Calculations on ScAlO3 (R32) with PBE0 yield a calculated direct gap Eg,dir of 7.129 eV. With PBE, we obtain for KVTe2 (R3m) a near-Fermi-level density of states (DOS, window half-width ≈ 0.2 eV) of 0.959 states/eV per atom, an average vF of 1.205 10⁵ m/s, a spin polarization ratio near the Fermi energy of 97.16 % and a maximum local spin moment of 2.052 μB. With HSE06, we obtain for cubic TiSrO₃ (Pm3̄m) (biaxial ε∥ = +1%, (001) plane) a calculated direct gap Eg,dir of 3.584 eV. As measured, unstrained TiSrO3 (cubic perovskite, Pm-3m) has a smallest direct gap of 3.77 eV (single crystal, 300 K, spectroscopic ellipsometry). Calculations on NbTaK₂O₆ (P4/mmm) ([100] axis strained uniaxially by +1.5%) with PET-OMat-S (machine-learned potential) (remark: without LO-TO splitting) yield a highest-frequency Γ mode without LO–TO splitting of 795 cm^-1. With r2SCAN+rVV10, we obtain for Ga₂CS (R3m) a CBM effective mass of 0.33 m0. Calculations on ordered AlP₀.₅As₀.₅ (R3m) (biaxial ε∥ = -0.5%, (0001) plane) with GW (G₀W₀@PBE) yield a calculated direct gap Eg,dir of 2.948 eV. With MS2, we obtain for NASICON-type Sn₂RbP₃O₁₂ a calculated VBM–CBM gap of 4.3 eV. With PBE, we obtain for ZrSrTe₃ (P6₃/mmc) a formation enthalpy of -1.0 eV per atom. With PBE, we obtain for ordered Sc₀.₅Al₀.₅N (R3̄m) a V/N of 10 Å3/atom. With HSE06@PBE, we obtain for orthorhombic Ca₂Si (Pnma) ([010] axis strained uniaxially by -2%) a calculated direct gap Eg,dir of 0.825 eV. In experiments on unstrained Ca2Si (Pnma), the band gap is 0.9 eV (298 K). With rev-vdW-DF2, we obtain for ordered FeS₀.₅Se₀.₅ (P4/nmm) (biaxial ε∥ = +3%, (001) plane) (remark: doubtful) a near-Fermi-level density of states (DOS, window half-width ≈ 0.2 eV) of 0.632 states/eV per atom, an elastic strain energy of 17.09 meV atom⁻¹ and an average in-plane normal stress (+ tensile, − compressive) of 5.176 GPa. Calculations on Mn₂NaKF₇ (Imma) with PBE+U yield a calculated gap between occupied and unoccupied bands at the sampled k-points (may overestimate the band gap, reported as 0 below 0.1 eV) of 0.59 eV. With PBE, we obtain for Cu3Zn2O5 (R-3m) a V/N of 10 Å3/atom. Calculations on AlGa₃PAs₃ (Cm) with r²SCAN yield a V/N of 22 Å3/atom. With PW91, we obtain for AlAsO4 (P3121) (+1.6% uniaxial strain along [0001]) a calculated VBM–CBM gap of 3.6 eV. Calculations on Co₂PdB (Pnma) with WC yield a net magnetic moment μ of 0.6 μB per atom. With WC, we obtain for brownmillerite In₂Sr₂O₅ (Ima2) (uniaxial [001] strain of -3%, laterally clamped) a calculated VBM–CBM gap of 0.9 eV. With optB88-vdW, we obtain for VWS2Se2 (P-6m2) a near-Fermi-level density of states (DOS, window half-width ≈ 0.2 eV) of 0.438 states/eV per atom, a spin polarization ratio near the Fermi energy of -43.51 % and a maximum local spin moment of 0.662 μB. With PBE, we obtain for ordered MgS₀.₅Te₀.₅ (P3m1) (biaxial ε∥ = -2.4%, (112̄0) plane) an elastic strain energy of 6.157 meV atom⁻¹ and an average in-plane normal stress (+ tensile, − compressive) of -1.388 GPa. With WC, we obtain for Ga₆Cr₂Ti (C222) a calculated VBM–CBM gap of 0.0 eV. With PET-MAD-S 1.6 (machine-learned potential), we obtain for PtNiGeSi (Pm) (+2.4% biaxial strain in the (001) plane) a V/N of 15 Å3/atom. With SevenNet-0 (machine-learned potential), we obtain for MnCdAsCl (P6̄m2) (remark: doubtful: it includes the strain energy of another functional's geometry) a formation enthalpy of -0.2 eV per atom. With BLYP, we obtain for Ta2Nb2VC5 (Imm2) a near-Fermi-level density of states (DOS, window half-width ≈ 0.2 eV) of 0.419 states/eV per atom. With PBE, we obtain for SnZn₂SiO₆ (R3) (biaxial ε∥ = +2.4%, (0001) plane) a calculated direct gap Eg,dir of 1.936 eV.